We ran r²SCAN on a sheet of Al4Te2SeS and found that its calculated minimum direct band gap is 1.580 eV. When ordered ZnS0.5Te0.25Se0.25 (#115) is calculated with HSE06@PBE, the calculated minimum direct band gap is 1.963 eV. When MgGeO3 (Pbca) is measured, the optical gap is 5.68 eV (polycrystal, 295 K, diffuse reflectance). We ran HSE06@PBE on perovskite MgGeO3 (Pnma) and found that its calculated minimum direct band gap is 4.687 eV. We ran mBJ on ordered Mg0.5Zn0.5GeO3 (#146) and found that its calculated minimum direct band gap is 4.873 eV. We ran LAK on a nanosheet of ordered GeS0.5Se0.5 (uniaxial strain ε_xx = +2%, x ∥ shortest lattice vector) and found that its calculated minimum direct band gap is 1.324 eV. Measurements on unstrained Ta2O5 (Amm2) find a band gap of 4.0 eV (powder, diffuse reflectance). We ran GGA-PBEsol on tantalum pentoxide (#65) (uniaxial strain ε = -2% along [010]) and found that its calculated minimum direct band gap is 2.802 eV. We ran r²SCAN on Cd2SeTe (P-4m2) and found that its calculated minimum direct band gap is 0.915 eV. When Y5InN6 (C2/m) is calculated with GGA-PBEsol, the calculated minimum direct band gap is 1.054 eV. When a nanosheet of ordered SnS0.5Se0.5 is calculated with GGA-PBE, the calculated minimum direct band gap is 1.311 eV. When Au3IPRb (#156) ([11-20], [0001] shear strain component = +1.5%) is calculated with HSE, the calculated minimum direct band gap is 1.065 eV. When ordered Hf0.25Zr0.25Ti0.5O2 (#38) is calculated with HSE03, the calculated minimum direct band gap is 3.680 eV. In experiments on unstrained SnSe (Pnma), the smallest direct gap is 1.3 eV. When SnSe (Cmcm) (-1.5% uniaxial strain along [100], other dimensions held) is calculated with r²SCAN (remark: doubtful: the k-points may have missed a band edge, or a crossing of bands), the calculated minimum direct band gap is 0.846 eV. We ran rSCAN on In3PAsSb (Cm) and found that its calculated minimum direct band gap is 0.172 eV. We ran GGA-PBEsol on stannite Cu2CdSiTe4 (I-42m) and found that its calculated minimum direct band gap is 0.390 eV. When HgSe2Sn (#8) is calculated with HSE, the calculated minimum direct band gap is 0.850 eV. When AlBN2 (#156) is calculated with HSE06@PBE, the calculated minimum direct band gap is 6.454 eV. When lithium disilicate (#88) is calculated with mBJ, the calculated minimum direct band gap is 8.560 eV. We ran HSE03 on ordered Sr0.5Ca0.5HfO3 (#225) and found that its calculated minimum direct band gap is 5.032 eV. We ran HSE on a nanosheet of ordered Zr0.5Ti0.5SnS4 and found that its calculated minimum direct band gap is 1.843 eV. We ran GW (G0W0@PBEsol) on ordered K0.5Na0.5H2N (#6) (P = 3 GPa) and found that its calculated minimum direct band gap is 4.501 eV. When a nanosheet of ordered W0.5Mo0.5Se2 is calculated with LDA, the calculated minimum direct band gap is 1.468 eV. In the lab, Cu2O (Pn-3m) shows a band gap of 2.1 eV (cuprite). We ran GW (G0W0@PBE) on cuprite (cuprous oxide) and found that its calculated minimum direct band gap is 1.299 eV. We ran GW (G0W0@PBE) on ordered W0.5Mo0.5Te2 (#187) (P = 3 GPa) and found that its calculated minimum direct band gap is 1.276 eV. When BaPbTi2O6 (P4/mmm) is calculated with PBE+U, the calculated minimum direct band gap is 2.497 eV.